USbSe (P4/nmm): theory against experiment

### Volume
| source | value | notes |
|---|---|---|
| SevenNet-0 (machine-learned potential) | 25.08 Å³/atom | calculated |
| MACE-MPA-0 (machine-learned potential) | 24.94 Å³/atom | calculated |
| PET-OMat-S (machine-learned potential) | 25.06 Å³/atom | calculated |
| rVV10 | 26.52 Å³/atom | calculated |
| HSE06 hybrid DFT | 26.38 Å³/atom | calculated |
| r2SCAN meta-GGA | 26.36 Å³/atom | calculated |
| GGA-PBE | 25.21 Å³/atom | calculated |
| GGA-PBEsol | 23.62 Å³/atom | calculated |
| r2SCAN+rVV10 | 25.89 Å³/atom | calculated |
| lab | 25.20 Å³/atom | diffraction |

### Lattice constant a
| source | value | notes |
|---|---|---|
| GGA-PBEsol | 4.098 Å | calculated |
| lab | 4.173 Å | diffraction |

### Net moment
| source | value | notes |
|---|---|---|
| HSEsol | 0.972 μB/atom | calculated |
| r2SCAN+rVV10 | 0.933 μB/atom | calculated |
| LDA (VWN) | 0.836 μB/atom | calculated |
| PBEsol+SOC | 0.682 μB/atom | calculated |
| BEEF-vdW | 0.899 μB/atom | calculated |
| LDA+SOC | 0.576 μB/atom | calculated |
| GGA-PBEsol | 0.864 μB/atom | calculated |
| DFT-LDA | 0.841 μB/atom | calculated |
| HSE06 hybrid DFT | 0.941 μB/atom | calculated |
| rVV10 | 0.911 μB/atom | calculated |
| rVV10+SOC | 0.745 μB/atom | calculated |
| r2SCAN meta-GGA | 0.932 μB/atom | calculated |
| GGA-PBE | 0.917 μB/atom | calculated |
| TASK | 0.937 μB/atom | calculated |
| lab | 0.56 μB | saturation moment per atom, 5 K, spontaneous moment from easy-axis magnetisation |